{"formula": "CoFe2O4", "sg": "Imma", "expt.": "CoFe2O4 (Fd-3m): saturation moment per atom 0.524 μB (extrapolated to 0 K and infinite field)", "xc": "PBE", "net spin moment [μB/atom]": 0.4}
{"formula": "LiYbW2O8", "sg": "P2/c", "case": "on the HSE06+D3 structure", "xc": "HSE06", "remark": "of the electrons alone, at long wavelengths", "refractive index": 1.99, "linear birefringence": 0.0803}
{"formula": "LiCu3TiS4", "sg": "P-43m, cubic", "case": "based on the r2SCAN crystal structure", "xc": "HSE06", "computed lowest direct bandgap [eV]": 3.03}
{"formula": "PdGa", "sg": "P213, cubic", "expt.": "a = 4.897 Å (295 K, diffraction)", "xc": "PBE+D3", "cell parameter a [Å]": 4.893}
{"formula": "K3Cr2P3S12", "sg": "P21/c", "case": "on the r2SCAN+rVV10 structure", "xc": "r2SCANh", "computed band-gap energy [eV]": 3.0}
{"formula": "CaI2", "sg": "P-3m1", "expt.": "formation enthalpy -533.5 kJ/mol (single crystal, 298 K)", "xc": "PBEsol", "ΔE_f [eV/atom]": -1.6}
{"formula": "CsCl-type LuPd", "sg": "Pm-3m", "expt.": "volume 19.91 Å³/atom (diffraction)", "xc": "r2SCAN+D3", "mean atomic volume [Å^3/atom]": 20}
{"formula": "delta-niobium nitride", "expt.": "a = 4.392 Å (fcc, stoichiometric)", "xc": "rVV10", "cell parameter a [Å]": 4.462}